DFT results

We ran rigid-ion Morse (force field) on geikielite (magnesium titanium trioxide) (7.5 GPa) and found that its volume per atom is 10.1 Å³/atom. As measured, MgTiO3 (R-3) at ambient pressure has a volume of 10.26 Å³/atom (diffraction).

We ran PBE on AlB2-type vanadium diboride in P6/mmm and found that its volume per atom is 7.8 Å³/atom. When VB2 (P6/mmm) is measured, the volume is 7.82 Å³/atom (diffraction).

When TiSiO4 in F-43m is calculated with rigid-ion Morse (force field), the volume per atom is 20.0 Å³/atom.

We ran LDA on Na4Mg3ZnAs4 in I-42m and found that its volume per atom is 21.0 Å³/atom.

When ordered Hg0.5Cd0.5S in P3m1 is calculated with PBE, the volume per atom is 26.8 Å³/atom.

We ran LDA on cubic F2Pb and found that its volume per atom is 16.3 Å³/atom. As measured, it has a volume of 17.46 Å³/atom (diffraction).

When potassium iodide (KI) in Fm-3m is calculated with PBE, the volume per atom is 46.3 Å³/atom. As measured, it has a volume of 44.09 Å³/atom (diffraction).

We ran PET-OMAD-S (machine-learned potential) on AuCu3-type lanthanum tristannide and found that its volume per atom is 26.6 Å³/atom. In experiments on it, the volume is 27.17 Å³/atom (diffraction).

We ran PBEsol on ordered Cs0.5Rb0.5I in P4/mmm and found that its volume per atom is 52.7 Å³/atom.

We ran PET-OMAD-S (machine-learned potential) on CuPt-ordered InGaAs2 in R3m and found that its volume per atom is 25.5 Å³/atom.

We ran PBEsol on B2 cobalt monoaluminide (+2.25% biaxial strain parallel to (111)) and found that its volume per atom is 11.6 Å³/atom.

We ran SevenNet-0 (machine-learned potential) on hexagonal WC in P-6m2 (+3% biaxial strain in the (0001) plane) and found that its volume per atom is 11.0 Å³/atom. In the lab, unstrained WC (P-6m2) shows a volume of 10.32 Å³/atom (diffraction).